Simulation summary

When Zr2SiGe (space group Pmn21) is calculated with PET-MAD-S 1.6 (machine-learned potential), the bulk modulus B$_{0}$ is 122 GPa.
We ran HSE06 hybrid DFT on a 2D slab of S4 Sb1 Ta1 (remark: doubtful: so small a gap may close between the k-points) and found that its calculated energy band gap is 0.1 eV.
We ran HSE06@PBE on the (100) surface of Pb2SSe (space group P4/nmm) (4.3 Å film) and found that its E$_{vac}$ − E$_{VBM}$ is 5.3 eV.
When ordered Mg$_{0.5}$Zn$_{0.5}$O(11-20) (space group R3m, #160) (8.1 Å film) is calculated with PBE+D3(BJ) (remark: doubtful: it includes the strain energy of another functional's geometry), the surface energy is 1.6 J/m2.
When W2MoSi6 (space group Immm) is calculated with LAK, the density of states within about 0.4 eV of the Fermi energy is 0.090 states/eV per atom.
We ran HSE06@PBE on the (11-20) surface of In2PAs (space group P3m1) (8.4 Å film) and found that its E$_{vac}$ − E$_{VBM}$ is 5.6 eV.
When O2 Rb1 Sc1(11-20) (space group R-3m, #166) (4.8 Å film) is calculated with DFT (PBE) (remark: doubtful: it includes the strain energy of another functional's geometry), the surface energy is 0.8 J/m2.
When a neutral Ag vacancy (site 1 of 2) in 4H-Ag (space group P63/mmc) (36-atom cell, from the pure elements) is calculated with MEAM (force field), the E$_{f}$ is 1.0 eV.
When Ge at the In position in cubic indium mononitride (1 in 16) is calculated with DFT (PBE) (remark: doubtful), the substitution energy E$_{sub}$ is -0.4 eV.
When ordered ZnS$_{0.6}$Se$_{0.4}$(11-20) (space group R3m, #160) (5.8 Å film) is calculated with DFT (PBEsol), the average nearest-neighbor distance ⟨d$_{NN}$⟩ is 2.292 Å, the film thickness (nucleus to nucleus) is 4.290 Å and the shortest interatomic distance is 2.238 Å.
We ran DFT (PBE) on the (11-20) surface of Ti2CN (space group R-3m) (9.1 Å film) and found that its surface energy is 3.2 J/m2.
When Bi at the Se position (next to 2 Mo and 1 W) in ordered W$_{0.5}$Mo$_{0.5}$Se$_{2}$ (space group Pmmn, #59) (6.25% Bi) is calculated with rev-vdW-DF2 (remark: doubtful: the moment doesn't fit the electron count, so bands are partly filled on this k-mesh), the calculated largest E$_{g}$ near the Fermi energy is 0.666 eV and the calculated highest occupied to lowest unoccupied eigenvalue gap is 0.000 eV. When W0.5Mo0.5Se2 (monolayer, P63/mmc) is measured, the optical gap is 1.57 eV (monolayer, 300 K, photoluminescence).
We ran HSE06@PBE on ordered Ga$_{0.2}$Al$_{0.8}$As(010) (space group Cm, #8) (8.0 Å film) and found that its conduction band minimum below the vacuum level is 3.9 eV.
We ran r2SCAN meta-GGA on Se at the Cl position in ordered RbCl$_{0.5}$I$_{0.5}$ (space group P4/mmm, #123) (1 in 8) and found that its net μ$_{spin}$ per cell is 1 μ_B and its largest on-site spin moment is 0.472 μ_B.
We ran vdW-DF-cx on ordered Ge$_{0.5}$Si$_{0.5}$O$_{2}$ (space group C222$_{1}$, #20) and found that its calculated energy band gap is 4.5 eV.
We ran DFT (PBEsol) on Cd2 Pb3 Se1 Te4 (space group R-3m, #166) and found that its formation energy from the elements is -0.4 eV atom⁻¹.